Q: What does LDA give for a free-standing 2D crystal of 1T-tantalum diselenide (2-layer)?
A: The mean density of states in a window of roughly ±0.2 eV centred on E$_{F}$ is 0.536 states/eV per atom.

Task: estimate the PBE+D3(BJ) result for a bismuth-for-selenium substitution in Cd$_{3}$S$_{2}$Se (space group C2) (substituted fraction x = 1/4) (remark: doubtful).
Answer: net μ$_{spin}$ per cell 0.222 μB and highest spin magnetic moment among all atomic sites 0.050 μB

Task: estimate the GGA-PBE result for SnGeSiN4 (space group Pm).
Answer: lattice constant a 8.203 Å, unit cell dimension b 3.146 Å and cell parameter along the c axis 8.267 Å

Q: What does GGA-PBE give for an antimony-for-sulfur substitution in NbWS$_{2}$Se$_{2}$ (space group P$\bar{6}$m2) (dopant: Sb, 12.5%)?
A: The mean density of states in a window of roughly ±0.4 eV centred on E$_{F}$ is 0.404 states/eV per atom.

Task: estimate the RPBE result for a (110) slab of MoFeCuMg (space group P4mm) (d$_{slab}$ = 3.7 Å) (remark: doubtful: it includes the strain energy of another functional's geometry).
Answer: surface energy σ 1.42 J/m^2

Q: What does GGA-PBEsol give for xenotime-type lanthanum phosphate?
A: The ρ is 4.766 g cm⁻³, the average nearest-neighbor distance ⟨d$_{NN}$⟩ is 1.703 Å, the lattice constant a is 7.200 Å, the cell parameter along the c axis is 6.289 Å and the avg. distance from La to its 8 NNs is 2.482 Å.
In experiments on LaPO4 (monazite, P21/c), the density is 5.08 g/cm³ (calculated from cell).

Task: estimate the r²SCAN result for Ge$_{2}$SnN$_{4}$ (space group R3m) (remark: doubtful).
Answer: harmonic mean of the directional hole effective masses 1.158 mₑ

Task: estimate the revPBE result for a slab model of the (10$\bar{1}$0) surface of tantalum nitride (~8 Å thick, outermost Ta replaced by W).
Answer: work function φ 4.12 eV

Task: estimate the GGA-PBE result for a nitrogen-for-oxygen substitution (site 2 of 4) in BST50 (space group P4mm) (substituted fraction x = 1/24).
Answer: lattice constant a 3.973 Å, cell parameter along the c axis 8.152 Å, average distance from the dopant site to its nearest neighbor 1.862 Å and volumetric strain based on volume per atom 0.097 %

Q: What does r2SCAN+rVV10 give for a selenium-for-iodine substitution in MoPI (space group P6$_{3}$mc) (substituted fraction x = 1/8)?
A: The substitution energy is -1.30 eV.

Task: estimate the GGA-PBE result for LiAg$_{3}$Mg$_{2}$C$_{4}$O$_{12}$ (space group P1).
Answer: electron band mass 0.75 mₑ

Task: estimate the rev-vdW-DF2 result for a free-standing 2D crystal of α-tin monoselenide (2-layer).
Answer: electron affinity (EA) 3.74 eV
In the lab, SnSe (orthorhombic (GeS-type, Pnma)) shows an electron affinity of 4.03 eV ((100) face, photoemission plus optical absorption).